When GaY2N3 (No. 156) is calculated with DFT-PBEsol, the lowest optical phonon at the zone centre (negative if imaginary) is 54.99 cm⁻¹.
We ran DFT-PBEsol on an atomically thin sheet of MoSe2 (molybdenum diselenide) (+0.5% equibiaxial in-plane strain) and found that its mean distance to the nearest neighbour is 2.519 Å, its height between the outermost atoms is 3.317 Å, its shortest distance from Se to its first shell of neighbours is 2.519 Å and its longest distance from Se to its first shell of neighbours is 2.519 Å.
When an atomically thin sheet of Hf2ZrS3Se3 (uniaxially strained by +1% along a shortest lattice vector) is calculated with HSE06@PBE, the electron affinity is 4.69 eV.
We ran PET-OMat-S (machine-learned potential) on HfCrC2 (No. 123) (remark: not the ground state) and found that its volume is 10.9 Å³/atom.
We ran DFT-r2SCAN on AlBN2 (No. 156) (-3% equibiaxial strain in (0001)) and found that its volume is 7.7 Å³/atom.
We ran Stillinger-Weber (force field) on CdZnSeTe (No. 119) and found that its volume is 28.0 Å³/atom.
We ran DFT (LDA) on RuSe2 (ruthenium diselenide) (No. 58) (remark: without LO-TO splitting) and found that its top optical phonon is 296 cm-1.
When GeSi3C6 (Cm) (-2.4% biaxial strain in the (010) plane) is calculated with DFT-r2SCAN, the longest distance from C to its first shell of neighbours is 1.666 Å and the strain normal to the (010) plane is 1.448 %.
We ran PET-OMAD-S (machine-learned potential) on PdNiSi2 (P21) (+1% biaxial strain in the (010) plane) and found that its volume is 12.7 Å³/atom.
We ran SevenNet-l3i5 (machine-learned potential) on Ba2AgSb (No. 225) (+3% equibiaxial strain in (001)) (remark: without LO-TO splitting) and found that its top optical phonon is 73 cm-1.
When FeNiB2 (No. 38) (-1% equibiaxial strain in (001)) is calculated with DFT-PBEsol, the theoretical band gap is 0.00 eV.
We ran PW91 on Hg2TiO4 (No. 139) and found that its density of states within about 0.2 eV of the Fermi level is 0.049 states/eV per atom.
When In4Ga3P2As5 (No. 160) (-2.4% equibiaxial strain in (0001)) is calculated with DFT-PBE, the lattice constant a is 4.094 Å, the lattice constant c is 73.22 Å, the density is 5.179 g/cm³, the mean distance to the nearest neighbour is 2.516 Å, the shortest distance from Ga to its first shell of neighbours is 2.471 Å and the longest distance from Ga to its first shell of neighbours is 2.501 Å.
We ran PBE+D3(BJ) on ReSSe (P63mc) and found that its density is 9.213 g/cm³, its mean distance to the nearest neighbour is 2.438 Å, its lattice constant a is 3.131 Å, its lattice constant c is 12.62 Å and its mean distance from the Re site to its 6 nearest neighbours is 2.474 Å.
We ran DFT-PBEsol on Ba3SrTe4 (No. 221) (under uniaxial strain of +2% in the [110] direction) and found that its volume is 40.8 Å³/atom.
When rocksalt lanthanum nitride is calculated with DFT-PBE, the volume is 18.7 Å³/atom. In experiments on it, the volume is 18.50 Å³/atom (diffraction).
We ran SevenNet-0 (machine-learned potential) on La5YO9 (No. 146) (+3.6% equibiaxial strain in (0001)) and found that its energy relative to the unstrained cell is 23.72 meV/atom and its mean in-plane stress, positive in tension is 6.081 GPa.
When a sheet of WV2S6 (on the lattice of WMo2S6) is calculated with DFT (LDA), the density of states within about 0.2 eV of the Fermi level is 0.538 states/eV per atom and the largest spin moment on one atom is 0.000 μB.
We ran DFT (LDA) on In2Ga2NAs3 (No. 6) (+1% equibiaxial strain in (100)) and found that its volume is 21.7 Å³/atom.
When Mn2SiTeO7 (Cm) is calculated with DFT-PBEsol (remark: doubtful), the theoretical band gap is 0.98 eV.
When CuCo (P-3m1) is calculated with DFT-PBE, the energy of formation is 0.06 eV/atom.
We ran WC on A15 Ta3Si (Pm-3n) and found that its density of states within about 0.2 eV of the Fermi level is 1.074 states/eV per atom.
We ran PET-OMat-S (machine-learned potential) on CoCuGa3 (No. 156) and found that its shear modulus (Hill average) is 58.98 GPa, its Young's modulus (Hill average) is 150.2 GPa, its elastic constant C11 is 183.2 GPa, its elastic constant C12 is 79.75 GPa, its elastic constant C13 is 56.15 GPa and its elastic constant C33 is 247.3 GPa.
When Y2BiO2 (No. 139) (+0.75% equibiaxial strain in (001)) is calculated with PET-OMAD-S (machine-learned potential), the volume is 19.8 Å³/atom.